Calculated properties

According to r²SCAN, CaGeHIr (#129) has a theoretical band gap Eg of 0.00 eV. At the r2SCAN+rVV10 level, Cl4I2K2Te (#12) shows a theoretical band gap Eg of 2.03 eV. Experimentally, BiInSe3 (alloy, R-3m) has a band gap of 0.85 eV (film, optical). At the HSE06 level, BiInSe3 (#166) shows a theoretical band gap Eg of 0.28 eV. At the r2SCAN+rVV10 level, Br13Cs2P3Zn10 (#7) shows a theoretical band gap Eg of 2.67 eV. Experiment gives N2SiSr (P21/c) a band gap of 4.2 eV (powder, diffuse reflectance). At the HSE06 level, N2SiSr (#122) shows a theoretical band gap Eg of 4.66 eV. According to r²SCAN, Ba2LuO8RbSi2 (#15) has a theoretical band gap Eg of 5.40 eV. According to HSE06, Ba2CaTi3O9 (Amm2) has a theoretical band gap Eg of 3.68 eV. At the r2SCAN+rVV10 level, BaMgPb (#129) shows a theoretical band gap Eg of 0.00 eV. At the HSE06 level, BiO12Re3 (#176) shows a theoretical band gap Eg of 4.79 eV. According to HSE06, NaBaBi (P63/mmc) has a theoretical band gap Eg of 0.00 eV. According to HSE06, AlGeLiSe4 (#82) has a theoretical band gap Eg of 1.96 eV. According to HSE06, TbBiNb2O8 (P2) (remark: 4f levels left out) has a theoretical band gap Eg of 3.76 eV. At the HSE06 level, CuPt2S4 (P2/m) shows a theoretical band gap Eg of 0.90 eV. At the HSE06 level, B2NaO6Rb2Y (#164) shows a theoretical band gap Eg of 5.41 eV. As measured, O2Sb (Pna21) has a band gap of 3.26 eV (powder, UV-vis absorption at room temperature). At the HSE06 level, O2Sb (#52) shows a theoretical band gap Eg of 3.37 eV. According to HSE06, NbRbS2 (#194) has a theoretical band gap Eg of 1.15 eV. According to r²SCAN, CaCu2Se4Si (#23) has a theoretical band gap Eg of 0.36 eV. According to HSE06, O6PaPoY (#12) has a theoretical band gap Eg of 4.03 eV. At the HSE06 level, PS4Sc (#2) shows a theoretical band gap Eg of 2.76 eV. At the HSE06 level, WSBr4 (I4) shows a theoretical band gap Eg of 2.17 eV. According to HSE06, BaBeF4 (#141) has a theoretical band gap Eg of 9.57 eV. At the HSE06 level, B2F8Sr (#87) shows a theoretical band gap Eg of 10.21 eV. At the r²SCAN level, Mg2Na2RbSb4 (#129) shows a theoretical band gap Eg of 0.00 eV. At the r²SCAN level, B4CaMg6Zr (#156) shows a theoretical band gap Eg of 0.00 eV. According to HSE06, CaGeI4 (P21/m) has a theoretical band gap Eg of 3.10 eV. According to r2SCAN+rVV10, LiGeBr3 (P63) has a theoretical band gap Eg of 2.78 eV. According to HSE06, AlNbO3 (P-6m2) has a theoretical band gap Eg of 2.17 eV. According to HSE06, RuSi2P2 (Cc) has a theoretical band gap Eg of 1.00 eV. According to HSE06, AgCrS2 (#160) has a theoretical band gap Eg of 2.05 eV. As measured, CuI (sphalerite, F-43m) has a band gap of 2.95 eV (298 K, direct). At the HSE06 level, rhombohedral CuI (R-3m) shows a theoretical band gap Eg of 2.91 eV. At the r²SCAN level, Na5Sn (#216) shows a theoretical band gap Eg of 0.00 eV. At the an optimally tuned hybrid with spin-orbit coupling level, Sr3Au2O6 (Pmmm) shows a theoretical band gap Eg of 4.04 eV.